Crystal; Space group; System; experiment; Method; Remark; Result
Ca₂N; R-3m, No. 166; -; a = 3.62 Å; DFT (PBEsol); -; "lattice parameter a 3.557 angstrom; c lattice constant 19.05 angstrom; density 2.247 g/cm^3; nearest-neighbor distance averaged over all atoms 2.401 angstrom; minimum atomic pair distance r_min 2.401 angstrom"
Mo₂Ti₂C₃Si; P6₃/mmc, No. 194; Hf on the Mo site (HfMo), 8.33% Hf substitution; -; DFT (PBE); -; "lattice parameter a 3.082 angstrom; c lattice constant 22.88 angstrom; average of the 6 shortest interatomic distances from the doping site 2.245 angstrom; change in average atomic volume 0.732 %"
WTaO₄; Cmmm, No. 65; -; -; DFT (PBEsol); -; "lattice parameter a 7.005 angstrom; lattice parameter b 7.048 angstrom; c lattice constant 2.760 angstrom"
MnSn2; I4/mcm; Mo substituting for Mn, 12.5% Mo; -; DFT (PBE); -; "lattice parameter a 6.653 angstrom; c lattice constant 5.412 angstrom; average of the 10 shortest interatomic distances from the doping site 2.835 angstrom; change in average atomic volume 1.225 %"
SnSi₃O₈; Immm, No. 71; Ga on the Si site (GaSi) (6-fold site), substituted fraction x = 1/12; -; DFT (PBE); -; "lattice parameter a 5.725 angstrom; lattice parameter b 6.165 angstrom; c lattice constant 6.361 angstrom; average of the 6 shortest interatomic distances from the doping site 1.977 angstrom; change in average atomic volume 1.976 %"
W₃TaSi₈; P4/mmm, No. 123; -; -; r2SCAN meta-GGA; -; "lattice parameter a 4.561 angstrom; c lattice constant 7.890 angstrom"
Cd₄SSe₃; P3m1, No. 156; -; -; r2SCAN meta-GGA; -; "lattice parameter a 4.298 angstrom; c lattice constant 14.02 angstrom"
NbTaCu₆Te₈; P-42m, No. 111; -; -; DFT (PBEsol); -; "lattice parameter a 5.862 angstrom; c lattice constant 11.72 angstrom"
BiSi₂TaO₈; I-4m2, No. 119; -; -; DFT (PBE); -; "lattice parameter a 6.867 angstrom; c lattice constant 6.012 angstrom; density 6.725 g/cm^3; nearest-neighbor distance averaged over all atoms 1.748 angstrom; minimum atomic pair distance r_min 1.640 angstrom"
Sn₂Sc; I4₁/amd, No. 141; -; a = 4.233, c = 31.039 Å (293 K); DFT (PBE); -; "lattice parameter a 4.279 angstrom; c lattice constant 31.20 angstrom"
In₂CaO₄; I4₁/amd, No. 141; Sc on the Ca site (ScCa), substituted fraction x = 1/4; -; DFT (PBEsol); -; "lattice parameter a 6.540 angstrom; c lattice constant 9.286 angstrom; average of the 4 shortest interatomic distances from the doping site 2.035 angstrom; change in average atomic volume -0.543 %"
VScC₂; R-3m, No. 166; Ti on the Sc site (Ti_{Sc}), 25% Ti substitution; -; DFT (PBE); -; "lattice parameter a 3.055 angstrom; c lattice constant 15.23 angstrom; average of the 6 shortest interatomic distances from the doping site 2.208 angstrom; change in average atomic volume -2.500 %"
CaSb₂; P2₁/m, No. 11; Ga on the Sb site (GaSb) (6-fold site), substituted fraction x = 1/16; -; DFT (PBEsol); -; "lattice parameter a 4.526 angstrom; lattice parameter b 4.275 angstrom; c lattice constant 8.706 angstrom; average of the 6 shortest interatomic distances from the doping site 3.052 angstrom; change in average atomic volume -0.233 %"
TiHfN₂; P4/mmm, No. 123; -; -; DFT-LDA; -; "lattice parameter a 3.063 angstrom; c lattice constant 4.330 angstrom; density 10.40 g/cm^3; nearest-neighbor distance averaged over all atoms 2.165 angstrom; minimum atomic pair distance r_min 2.165 angstrom"
SnGe₅N₈; R-3m, No. 166; Ga on the Ge site (GaGe) (4-fold site), 20% Ga substitution; -; DFT (PBE); -; "lattice parameter a 5.998 angstrom; c lattice constant 14.81 angstrom; average of the 4 shortest interatomic distances from the doping site 1.972 angstrom; change in average atomic volume 1.421 %"
Zr4C3N; R-3m; Hf substituting for Zr (next to 6 C), 25% Hf; -; DFT (PBE); -; "lattice parameter a 3.305 angstrom; c lattice constant 32.30 angstrom; average of the 6 shortest interatomic distances from the doping site 2.334 angstrom; change in average atomic volume -1.049 %"
PdSeS; P21/c; -; -; DFT (PBEsol); -; "lattice parameter a 7.233 angstrom; lattice parameter b 5.631 angstrom; c lattice constant 5.742 angstrom; density 6.178 g/cm^3; nearest-neighbor distance averaged over all atoms 2.288 angstrom; lattice parameter β (conventional cell) 91.49 degrees"
Mo₂Hf₂C₃; R3m, No. 160; -; -; r2SCAN meta-GGA; -; "lattice parameter a 3.143 angstrom; c lattice constant 30.63 angstrom"
Ru₂Hf₃; P-3, No. 147; -; -; DFT (PBE); -; "lattice parameter a 6.951 angstrom; c lattice constant 4.753 angstrom"
PtSeTe; P3m1, No. 156; -; -; PBE+D3(BJ); -; "lattice parameter a 3.925 angstrom; c lattice constant 4.890 angstrom; density 10.22 g/cm^3; nearest-neighbor distance averaged over all atoms 2.611 angstrom; average interlayer spacing 4.890 angstrom"
MnSb₂Se₄; P-1, No. 2; -; -; rVV10; not the ground state; "lattice parameter a 4.049 angstrom; lattice parameter b 6.972 angstrom; c lattice constant 14.05 angstrom"
TaPbSe2; P-6m2; -; a = 3.45, c = 9.35 Å (alpha phase, hexagonal, X-ray diffraction); DFT (PBE); -; "lattice parameter a 3.479 angstrom; c lattice constant 9.499 angstrom"
Co₂YGe₂; I4/mmm, No. 139; -; a = 3.97, c = 10.06 Å (ThCr2Si2-type tetragonal, 300 K, powder x-ray diffraction); DFT (PBEsol); -; "lattice parameter a 3.902 angstrom; c lattice constant 10.02 angstrom"
In₅AsSb₄; R3m, No. 160; -; -; DFT (PBE); -; "lattice parameter a 4.632 angstrom; c lattice constant 56.70 angstrom"